compound, symmetry, system, experimental value, theory, remark, result
Y₂Al₃In₃N₈, "R3̄m, rhombohedral", -, -, PW91, -, harmonic average of the effective mass of holes over crystal directions 0.718 m0
IrCo₆, "C2/m, monoclinic", "(100) slab, thickness t = 4.1 Å", -, PBEsol, -, work function Φ 4.74 eV
ScCuSi, "P6̄2m, hexagonal", -, -, PBEsol, -, ΔEf -0.73 eV atom⁻¹
PtNiGe₂, "P2₁/m, monoclinic", -, -, PBE, doubtful: it includes the strain energy of another functional's geometry, ΔEf -0.38 eV atom⁻¹
In₅GaAsSb₅, "Cm, monoclinic", -, -, PET-OMat-S (machine-learned potential), -, volume 34.2 Å³/atom
δ-AuSn, "P6₃/mmc, hexagonal", -, volume 22.35 Å³/atom (diffraction), PET-MAD-S 1.6 (machine-learned potential), -, volume 23.0 Å³/atom
Cd₂AsCl, "R3m, rhombohedral", "(112̄0) slab, thickness t = 4.4 Å", -, PBE+D3(BJ), doubtful: it includes the strain energy of another functional's geometry, surface formation energy 0.27 J/m^2
Fe₄Co, "I4/m, tetragonal", -, -, r2SCAN, -, DOS within ~0.2 eV of EF 0.466 states/eV per atom; spin polarization P close to the Fermi level -47.25 %; highest spin magnetic moment among all atomic sites 2.814 μ_B
Zr₂N₂ClBr, -, "tantalum-on-zirconium substitution (site 1 of 2) in a sheet, substituted fraction x = 1/8", -, HSEsol, -, calculated widest DOS gap near the Fermi level EF 2.300 eV; calculated HOMO-LUMO energy gap ΔEHL 0.000 eV
ZrO₂ (zirconia), "Pca2₁, orthorhombic", "(100) slab, thickness t = 5.3 Å", ZrO2 (phase not stated): mean surface energy 0.6 J/m², PBE, doubtful: it includes the strain energy of another functional's geometry, surface formation energy 1.08 J/m^2
C40 CrSi2, P6222, "(0001) surface, 4.2 Å film", -, PBEsol, doubtful, surface formation energy 2.22 J/m^2
HgTe (mercury telluride), "F4̄3m, cubic", -, volume 33.85 Å³/atom (diffraction), PBE, -, volume 36.9 Å³/atom